orthorhombic Rb2CuSb in Cmcm by DFT-PBE => magnetic moment 0.00 μ_B/atom
monoclinic LiBe2BS4 in Pc by DFT-PBE => calculated band gap 3.00 eV
rock-salt CaTe by r2SCAN+rVV10 => D_calc 4.35 g cm⁻³, energy above the convex hull of competing phases -998 meV atom⁻¹, cohesive energy Ec 4.29 eV atom⁻¹; vs lab value: density = 4.33 g/cm³ (B1), cohesive energy = 662 kJ/mol (heats of formation)
tetragonal Cs2NiMnCl6 in P4/mmm by r2SCAN+U+rVV10 => largest atom-resolved magnetic moment 4.44 Bohr magnetons, magnetization 0.00 T, energy of the lowest non-ferromagnetic order relative to the ferromagnetic state -77 meV per magnetic atom
Rb4Pb2Ti3O7 in P-1, no spin by r2SCAN+rVV10 => average volume per atom 22.4 A^3/atom
orthorhombic Mn6CoB6 in Cmmm by DFT-r2SCAN => D_calc 6.68 g cm⁻³, energy above the convex hull of competing phases 23 meV atom⁻¹, cohesive energy Ec 5.14 eV atom⁻¹, density of states at the Fermi level 0.34 per eV per atom
orthorhombic FeVO4 in C2221 by r2SCAN+U => average volume per atom 21.0 A^3/atom; vs lab value: FeVO4 (Cmcm): volume = 11.86 Å³/atom (diffraction)
orthorhombic B2P3 in Cmc21 by DFT-HSE06 => calculated minimum direct energy gap 1.50 eV
monoclinic Ni2Fe2O5 in C2/m by r2SCAN+U => D_calc 5.57 g cm⁻³, energy above the convex hull of competing phases 57 meV atom⁻¹
chalcopyrite AgGaS2 in I-42d by DFT-r2SCAN => calculated band gap 1.57 eV; vs lab value: band gap = 2.69 eV (chalcopyrite, 300 K, direct)
tetragonal Ac2NiCoO6 in P4/mmm by r2SCAN+U => largest atom-resolved magnetic moment 1.78 Bohr magnetons, magnetization 0.29 T, abs((N_↑ − N_↓)/(N_↑ + N_↓)) at EF 100 %, energy of the lowest non-ferromagnetic order relative to the ferromagnetic state 87 meV per magnetic atom
orthorhombic K2Pd3S4 in Fmmm by DFT-r2SCAN => formation energy per atom -0.84 eV atom⁻¹
monoclinic BeGeF4 in P21/m by DFT-r2SCAN => ε∞ 2.42
Li2CdS2 in P-4m2 by HSEsol => magnetic moment 0.00 μ_B/atom
Cr4SiS8 in F-43m by DFT-PBE => formation energy per atom -0.68 eV atom⁻¹
monoclinic TlCuCoS2 in Cc by DFT-r2SCAN => largest atom-resolved magnetic moment 2.09 Bohr magnetons, magnetization 0.00 T, energy of the lowest non-ferromagnetic order relative to the ferromagnetic state -171 meV per magnetic atom